Calculated properties

- C2N2S4 (space group P21/c): PET-MAD-S 1.6+D3(BJ) (machine-learned potential) formation energy from the elements 0.29 eV per atom
- Ca2NiO3F (space group P4/nmm): HSE formation energy from the elements -2.49 eV per atom
- Ti3SiO (space group Cmcm): GGA-PBEsol density of electronic states g(E) within roughly 0.2 eV on either side of the Fermi level 0.483 states/eV per atom
- Sc4Sb2BiP (space group P-3m1): HSE formation energy from the elements -1.19 eV per atom
- BaSn2Te3 (space group P-3m1), P-3m1 order with 17% unlike pairs: HSE volume 35.8 Å^3/atom
- GdSc2ZnN (space group P4/mmm), under 2.5 GPa pressure: LDA+U calculated bandgap energy 0.00 eV
- KAsHf2O6 (space group Amm2), under 6 GPa pressure: GGA-PBEsol m_e* 1.10 m0
- MnRh2WO8 (space group Cmmm), biaxial ε_∥ = -2.4%, (100) plane: GGA-PBEsol volume 10.0 Å^3/atom
- SrPdIn (space group Pnma): HSE density of electronic states g(E) within roughly 0.4 eV on either side of the Fermi level 0.428 states/eV per atom
- NaBe2Zn2P3 (space group R3m), R3m ordering, 50% unlike pairs: r²SCAN volume 16.5 Å^3/atom
- Ca4Sn3O10 (space group I4/mmm): AM05 (remark: doubtful: it includes the strain energy of another functional's geometry) formation energy from the elements -2.18 eV per atom
- Co7Ni (space group Fm-3m): r²SCAN calculated bandgap energy 0.00 eV
- LaGdGeN2O2 (space group P3m1): r²SCAN magnetic moment per atom 1.00 μB/atom
- α-lead(IV) oxide (space group Pbcn), uniaxial ε_[100] = -2.4%, ε_⊥ = 0: MACE-MPA-0 (machine-learned potential) total energy per atom referenced to zero strain 4.129 meV per atom, tension-positive uniaxial stress -3.877 GPa
- K2ZrBr5Cl (space group I4mm): PET-OMAD-S (machine-learned potential) volume 31.6 Å^3/atom
- Ca3Al2P4 (space group C2/c): r2SCAN0 calculated bandgap energy 2.79 eV
- Sr4PbO5 (space group I4): SevenNet-0 (machine-learned potential) formation energy from the elements -2.42 eV per atom
- TiMnO3-II, under 2.5 GPa pressure: LDA+U maximum atom-resolved spin moment 4.554 μB; vs expt.: TiMnO3 (R3c) at ambient pressure: ordered moment = 3.9 μB (for Mn, 2 K, neutron diffraction)
- InB2NSb2 (space group P3m1): GGA-PBEsol incompressibility 98 GPa
- ordered BaAg2SnSe0.5S2.5Te (space group P1): r²SCAN calculated minimum direct band gap 0.748 eV
- SrNi3O4 (space group Cmmm): HSE magnetic moment per atom 0.25 μB/atom
- Mo6Ru7 (space group R-3m): PET-OMat-S (machine-learned potential) polycrystalline shear modulus in the Voigt-Reuss-Hill approximation 81.62 GPa, aggregate Young's modulus Y (VRH) 221.8 GPa, elastic stiffness constant C11 395.3 GPa, elastic stiffness constant C12 203.2 GPa, elastic stiffness constant C13 185.3 GPa, elastic stiffness constant C33 422.6 GPa
- ordered Fe3Ga0.5In0.5 (space group P4/mmm): r²SCAN volume 13.0 Å^3/atom
- ScInS2 (space group P63/mmc), biaxial ε_∥ = +1%, (10-10) plane: DD-r2SCANH+SOC calculated minimum direct band gap 2.391 eV